Simulation summary

1. SrSi$_{2}$ (P6$_{3}$/mmc, No. 194): PET-OMat-S (machine-learned potential) elastic constant C44 39.63 GPa, Poisson's ratio (Hill average) 0.271, longitudinal speed of sound in a polycrystal 5.139 km/s, transverse speed of sound in a polycrystal 2.878 km/s, elastic Debye temperature 332.9 K [experiment: SrSi2 (P4332): Debye temperature = 380 K (polycrystal, from elastic constants, quoted from Hashimoto et al.)]
2. stannite ZnCu$_{2}$SiTe$_{4}$ (I-42m, No. 121), at 6 GPa: r2SCAN lowest optical phonon at the zone centre (negative if imaginary) 47.95 cm⁻¹